DFT results

## Ba$_{2}$Cu$_{3}$O$_{7}$Y in Pmmm, #47
r2SCANh results
Cu spin magnetic moment m$_{s}$: 0.59 μ_B

## copper metaborate B$_{2}$CuO$_{4}$
r²SCAN results
Cu spin magnetic moment m$_{s}$: 0.70 μ_B

## Ba$_{2}$CuO$_{6}$Te in C2/m, #12
MS2 results
Cu spin magnetic moment m$_{s}$: 0.67 μ_B

## tolbachite (Cl$_{2}$Cu)
PBE results
Cu spin magnetic moment m$_{s}$: 0.48 μ_B
experimental value: ordered moment = 0.5 μB (monoclinic layered, for Cu, 2 K, neutron powder diffraction)